Computed values

DFT-r2SCAN predicts that half-Heusler titanium cobalt antimonide (uniaxially strained by +2.4% along [110], zero transverse strain) has a static relative permittivity of 30.4.
DFT-r2SCAN gives PbSiP2 [R3m] (at 2 GPa) a theoretical lowest direct bandgap of 1.161 eV.
GW (G0W0@PBE) gives monoclinic ordered Sn0.5Ge0.5S0.25Se0.75 [Pm] a theoretical lowest direct bandgap of 1.104 eV.
MACE-MPA-0 (machine-learned potential) gives orthorhombic CdTe3Zn2 [Cmc21] a ΔHf of -0.49 eV atom⁻¹.
AM05 gives SnSi3 [P-4m2] an elastic constant C33 of 120.7 GPa and an elastic constant C44 of 56.79 GPa.
HSE06@PBE gives BiAlO3 [R3m] (at 5 GPa) a theoretical VBM–CBM gap of 3.88 eV.
DFT-PBEsol gives rhombohedral ordered CdS0.5Se0.5 [R3m] a theoretical VBM–CBM gap of 0.59 eV.
DFT-PBEsol predicts that rhombohedral Co3RuSi4 [R3] has a ρ of 7.209 g cm⁻³, an average nearest-neighbor distance of 2.307 angstrom, a lattice parameter a of 6.319 angstrom, a c lattice constant of 7.797 angstrom and an average distance from the Ru site to its 13 nearest neighbors of 2.586 angstrom.
DFT-PBEsol predicts that cubic MnW3 [Pm-3n] (remark: doubtful) has an atomic volume of 14.5 Å³ per atom.
DFT-r2SCAN gives trigonal Al2As3In [P3m1] a G_Hill of 38.55 GPa, a Hill-averaged Young's modulus of 97.52 GPa, an elastic constant C11 of 127.1 GPa, an elastic constant C12 of 42.96 GPa and an elastic constant C13 of 35.60 GPa.
DFT-PBEsol predicts that MgZn3S2Se2 [P3m1] (+1% uniaxial strain along [1-100]) has an electron effective mass m* of 0.15 mₑ.
GFN1-xTB (tight binding) predicts that hcp copper [P63/mmc] has an elastic constant C44 of 16.24 GPa, a ν (Hill average) of 0.380, a vL (polycrystal) of 3.621 km/s, a transverse wave speed cT in a polycrystalline solid of 1.592 km/s and a Debye temperature from elastic wave velocities of 222.0 K. When Cu (Fm-3m) is measured, the longitudinal speed of sound is 4.76 km/s (298 K, annealed) and the transverse speed of sound is 2325 m/s, or 2.325 km/s (293 K). When Cu (fcc, Fm-3m) is measured, the Poisson's ratio is 0.33 (approximate). When Cu (phase not stated) is measured, the Debye temperature is 343 K (limit as T approaches 0 K).
PET-OMat-S (machine-learned potential) gives tetragonal ordered HgS0.8Te0.2 [I-4m2] a G_Hill of 13.45 GPa, a Hill-averaged Young's modulus of 36.70 GPa, an elastic constant C11 of 70.83 GPa, an elastic constant C12 of 24.31 GPa, an elastic constant C13 of 39.95 GPa and an elastic constant C33 of 54.92 GPa.
SevenNet-0 (machine-learned potential) gives 4H-ZnSe [P63mc] (+2.4% biaxial strain in the (0001) plane) an E_strained − E_unstrained of 8.996 meV per atom and a mean in-plane stress σ∥ (positive = tensile) of 2.453 GPa.
PET-OMat-S (machine-learned potential) gives tetragonal PbSSeSn [P4/mmm] ([110] axis strained uniaxially by -1%) a wavenumber of the lowest-lying optical phonon at the Brillouin zone centre (negative if imaginary) of -112.4 cm⁻¹.
PET-MAD-S 1.6 (machine-learned potential) gives trigonal CMo3N3Ti [P3m1] ([1-100]–[0001] shear strain: +3.38%) an E_strained − E_unstrained of 6.195 meV per atom and a shear stress τ of 5.928 GPa.
DFT-PBE gives cubic dinickel silicide [Fm-3m] an atomic volume of 12.5 Å³ per atom. In the lab, Ni2Si (P63/mmc) shows a volume of 10.22 Å³/atom (diffraction).
DFT-PBE predicts that monoclinic ordered Ga0.25Al0.75P0.25As0.75 [Cm] has a lattice parameter a of 13.31 angstrom, a cell length b of 4.018 angstrom, a c lattice constant of 6.951 angstrom, a ρ of 3.687 g cm⁻³, an average nearest-neighbor distance of 2.435 angstrom and a conventional unit cell angle β of 100.1 °.
DFT (LDA) gives Li2InSn [Fm-3m] (at 4 GPa) a density of states within about 0.2 eV of the Fermi energy of 0.260 states/eV per atom.
DFT-PBE predicts that BaCl2 [P-62m] has an electron effective mass m* of 0.61 mₑ.
vdW-DF-cx predicts that cubic Co4NbTi [F-43m] has a theoretical VBM–CBM gap of 0.00 eV.
DFT (LDA) predicts that orthorhombic magnesium selenate [Cmcm] (biaxially strained by -1.5% in the (001) plane) has a theoretical VBM–CBM gap of 2.81 eV.
PET-MAD-S 1.6 (machine-learned potential) predicts that orthorhombic Ge2Si4W3 [Fmm2] has an atomic volume of 13.9 Å³ per atom.
PET-MAD-S 1.6 (machine-learned potential) predicts that orthorhombic ordered In0.5Al0.5As0.5Sb0.5 [Pmm2] (under biaxial strain of +2.4% in the (001) plane, other dimensions fixed) (remark: without LO-TO splitting) has a highest-frequency Γ mode without LO–TO splitting of 310 cm⁻¹.
DFT-PBEsol gives monoclinic CdMg3O6Zn2 [Cm] ([010] axis strained uniaxially by -3%) a largest Zn–ligand distance in the first coordination shell of 1.996 angstrom and an average lateral strain of 1.046 %.
PET-OMat-S (machine-learned potential) gives trigonal ordered HgS0.25Se0.25Te0.5 [P3m1] an atomic volume of 32.9 Å³ per atom.
DFT-r2SCAN predicts that trigonal ordered Mg0.5Zn0.5O [P3m1] (biaxially strained by -1.5% in the (0001) plane) (remark: doubtful: it includes the strain energy of another functional's geometry) has an E_strained − E_unstrained of -2.253 meV per atom.
SevenNet-0 (machine-learned potential) gives tetragonal O6SnSr2Ti [P4/mmm] (initial space group P4mm) a ΔE relative to P4/mmm of 0.00 meV per atom.
PBEsol+D3(BJ)-ATM gives WMoS2Se2 [P-6m2] (-0.5% biaxial strain in the (0001) plane) an atomic volume of 17.5 Å³ per atom.
DFT-PBE predicts that wurtzite cadmium(II) sulfide [P63mc] (pressurized to 1 GPa) has an atomic volume of 25.6 Å³ per atom. In the lab, CdS (P63mc) at ambient pressure shows a volume of 25.12 Å³/atom (diffraction).
DFT-r2SCAN predicts that monoclinic hafnium(IV) chloride [P2/c] has a theoretical lowest direct bandgap of 4.196 eV.
HSE06@PBE predicts that Pb2GaTaN4 [P4mm] (at 3 GPa) has a theoretical VBM–CBM gap of 1.05 eV.